First-principles data

Within DFT-PBE, wurtzite ZnO (P63mc) is found to have a lowest q = 0 optical phonon frequency ν_opt (minus sign if imaginary) of 89.85 cm^-1. wurtzite GaSb was studied in DFT-PBE (remark: without LO-TO splitting), where its highest phonon wavenumber at q = 0 (without LO–TO splitting) equals 213 cm^-1. Measurements on GaSb (zinc blende, F-43m) find a highest zone-centre phonon of 225.6 cm⁻¹ (Raman scattering). LaGd3O6 (Pm) was studied in DFT (r2SCAN) (remark: doubtful: it includes the strain energy of another functional's geometry), where its formation energy per atom equals -3.68 eV atom⁻¹. Within GW (G0W0@PBEsol), monoclinic SnSSe (#12) (uniaxially strained by +1% along [010]) is found to have a calculated bandgap energy of 1.12 eV. Experiment gives SnSSe (alloy, P-3m1) a band gap of 1.59 eV (nanostructure, diffuse reflectance).